Computed values

With GGA-PBEsol, we obtain for Ni5AlAs (P4/mmm) a C33 of 275.9 GPa, a C44 of 114.8 GPa, a Poisson's ratio (Hill) of 0.300, an aggregate compressional wave velocity VP of 6.250 km/s, an aggregate shear-wave velocity VS of 3.341 km/s and a Debye characteristic temperature from elastic data of 488.8 K. With GGA-PBEsol, we obtain for In4P3As (R-3m, #166) a C33 of 114.1 GPa, a C44 of 48.81 GPa, a Poisson's ratio (Hill) of 0.306, an aggregate compressional wave velocity VP of 4.549 km/s, an aggregate shear-wave velocity VS of 2.405 km/s and a Debye characteristic temperature from elastic data of 290.7 K. Calculations on LiCd2InSe4 (I-42m) with N12 yield a C33 of 53.52 GPa, a C44 of 22.74 GPa, a frequency of the highest optical mode at Γ in the computed cell of 312.7 cm⁻¹, a Poisson's ratio (Hill) of 0.326, an aggregate compressional wave velocity VP of 3.454 km/s and an aggregate shear-wave velocity VS of 1.756 km/s. With GGA-PBEsol, we obtain for Hf5Pd3 (P4/mmm, #123) a C33 of 182.9 GPa, a C44 of 69.71 GPa, a Poisson's ratio (Hill) of 0.345, an aggregate compressional wave velocity VP of 3.988 km/s, an aggregate shear-wave velocity VS of 1.942 km/s and a Debye characteristic temperature from elastic data of 245.2 K. With HSE, we obtain for BaPtSn2Si (I4mm, #107) a C33 of 135.0 GPa, a C44 of 49.94 GPa, a frequency of the highest optical mode at Γ in the computed cell of 322.9 cm⁻¹, a BaPtSn3–BaPtSi3 mixing energy (I4mm endmembers as reference) of 24.48 meV atom⁻¹, a Poisson's ratio (Hill) of 0.246 and an aggregate compressional wave velocity VP of 4.112 km/s. With BEEF-vdW, we obtain for Cs2ZnCl4 (I4/mmm, #139) a C33 of 30.96 GPa, a C44 of 3.69 GPa, a Poisson's ratio (Hill) of 0.309, an aggregate compressional wave velocity VP of 2.600 km/s, an aggregate shear-wave velocity VS of 1.366 km/s and a Debye characteristic temperature from elastic data of 141.2 K. With r²SCAN, we obtain for CdInPS (R3m, #160) a C33 of 113.7 GPa, a C44 of 21.94 GPa, a Poisson's ratio (Hill) of 0.323, an aggregate compressional wave velocity VP of 4.598 km/s, an aggregate shear-wave velocity VS of 2.349 km/s and a Debye characteristic temperature from elastic data of 265.8 K. Calculations on Ca2LaBiO6 (R-3, #148) with HISS yield a C33 of 182.1 GPa, a C44 of 62.43 GPa, a Poisson's ratio (Hill) of 0.281, an aggregate compressional wave velocity VP of 6.048 km/s, an aggregate shear-wave velocity VS of 3.338 km/s and a Debye characteristic temperature from elastic data of 448.3 K. With GGA-PBEsol, we obtain for Sr2AgAs (R-3m, #166) a C33 of 27.07 GPa, a C44 of 20.89 GPa, a Poisson's ratio (Hill) of 0.264, an aggregate compressional wave velocity VP of 3.234 km/s, an aggregate shear-wave velocity VS of 1.831 km/s and a Debye characteristic temperature from elastic data of 189.5 K. Calculations on Ti4InAl (P-6m2, #187) with GGA-PBEsol yield a C33 of 227.4 GPa, a C44 of 59.60 GPa, a directionally averaged bare plasma frequency of 2.659 eV, a ħω_p,ab of 2.334 eV, an intraband plasma energy for polarisation parallel to the c axis of 3.213 eV and a product of resistivity and electron mean free path, averaged over directions of 13.75 10⁻¹⁶ Ω m². Calculations on Cd6SeS5 (P-62m, #189) with GGA-PBEsol yield a C33 of 141.8 GPa, a C44 of 7.22 GPa, a Poisson's ratio (Hill) of 0.410, an aggregate compressional wave velocity VP of 4.023 km/s, an aggregate shear-wave velocity VS of 1.573 km/s and a Debye characteristic temperature from elastic data of 194.2 K. With GGA-PBEsol, we obtain for HfNb2C3 (P-3m1, #164) a C33 of 534.6 GPa, a C44 of 239.9 GPa, a directionally averaged bare plasma frequency of 5.418 eV, a ħω_p,ab of 5.566 eV, an intraband plasma energy for polarisation parallel to the c axis of 5.108 eV and a product of resistivity and electron mean free path, averaged over directions of 11.70 10⁻¹⁶ Ω m². Calculations on Hf3C2N (P-3m1) with r²SCAN yield a C33 of 514.1 GPa, a C44 of 202.4 GPa, a Poisson's ratio (Hill) of 0.187, an aggregate compressional wave velocity VP of 6.358 km/s, an aggregate shear-wave velocity VS of 3.943 km/s and a Debye characteristic temperature from elastic data of 561.9 K. With r²SCAN, we obtain for NbP (I41md) a C33 of 281.1 GPa, a C44 of 110.1 GPa, a frequency of the highest optical mode at Γ in the computed cell of 394.1 cm⁻¹, a Poisson's ratio (Hill) of 0.253, an aggregate compressional wave velocity VP of 7.369 km/s and an aggregate shear-wave velocity VS of 4.238 km/s. In experiments on it, the C33 is 280 GPa (tetragonal, 1.8 K, ultrasound pulse-echo with density) and the C44 is 109 GPa (tetragonal non-centrosymmetric, single crystal, 77 K, ultrasound pulse-echo). With GGA-PBEsol, we obtain for CaRuN (P42/mmc, #131) a C33 of 121.4 GPa, a C44 of 50.54 GPa, a Poisson's ratio (Hill) of 0.270, an aggregate compressional wave velocity VP of 6.307 km/s, an aggregate shear-wave velocity VS of 3.538 km/s and a Debye characteristic temperature from elastic data of 471.4 K. Calculations on Ti3Mo2Zr3C8 (P3m1, #156) with GGA-PBEsol yield a C33 of 179.3 GPa, a C44 of 37.54 GPa, a Poisson's ratio (Hill) of 0.436, an aggregate compressional wave velocity VP of 6.225 km/s, an aggregate shear-wave velocity VS of 2.091 km/s and a Debye characteristic temperature from elastic data of 294.6 K. With GGA-PBEsol, we obtain for Sr2Rh3Zn (R-3m) a C33 of 172.9 GPa, a C44 of 32.22 GPa, a directionally averaged bare plasma frequency of 3.022 eV, a ħω_p,ab of 3.459 eV, an intraband plasma energy for polarisation parallel to the c axis of 1.859 eV and a product of resistivity and electron mean free path, averaged over directions of 20.68 10⁻¹⁶ Ω m². Calculations on Ba2SrAs2O8 (R-3m, #166) with GGA-PBEsol yield a C33 of 173.2 GPa, a C44 of 34.92 GPa, a Poisson's ratio (Hill) of 0.304, an aggregate compressional wave velocity VP of 4.870 km/s, an aggregate shear-wave velocity VS of 2.583 km/s and a Debye characteristic temperature from elastic data of 348.4 K. With r²SCAN, we obtain for CoIn2 (I4/mcm, #140) (remark: doubtful) a C33 of 232.0 GPa, a C44 of 40.54 GPa, a Poisson's ratio (Hill) of 0.276, an aggregate compressional wave velocity VP of 4.548 km/s, an aggregate shear-wave velocity VS of 2.530 km/s and a Debye characteristic temperature from elastic data of 313.2 K. Calculations on K3Ag3Sb2 (R-3m, #166) with GGA-PBEsol yield a C33 of 41.11 GPa, a C44 of 11.90 GPa and an aggregate compressional wave velocity VP of 2.789 km/s. With GGA-PBEsol, we obtain for Cs2WO4 (I-42m, #121) a C33 of 15.62 GPa, a C44 of 0.78 GPa, a Poisson's ratio (Hill) of 0.445, an aggregate compressional wave velocity VP of 2.165 km/s, an aggregate shear-wave velocity VS of 0.679 km/s and a Debye characteristic temperature from elastic data of 72.45 K. Calculations on CsRbCaF4 (I4mm, #107) with GGA-PBEsol yield a C33 of 66.25 GPa, a C44 of 10.49 GPa, a Poisson's ratio (Hill) of 0.305, an aggregate compressional wave velocity VP of 3.908 km/s, an aggregate shear-wave velocity VS of 2.068 km/s and a Debye characteristic temperature from elastic data of 252.7 K. With HSE, we obtain for Ir3PtRh4 (R-3m, #166) a C33 of 617.4 GPa, a C44 of 167.1 GPa, a frequency of the highest optical mode at Γ in the computed cell of 245.1 cm⁻¹, an IrRh–PtRh mixing energy (R-3m endmembers as reference) of 24.09 meV atom⁻¹, a Poisson's ratio (Hill) of 0.265 and an aggregate compressional wave velocity VP of 5.718 km/s. With HSE, we obtain for Ti4RuAg (P4/mmm, #123) a C33 of 185.3 GPa, a C44 of 87.23 GPa, a Poisson's ratio (Hill) of 0.259, an aggregate compressional wave velocity VP of 6.036 km/s, an aggregate shear-wave velocity VS of 3.440 km/s and a Debye characteristic temperature from elastic data of 450.1 K.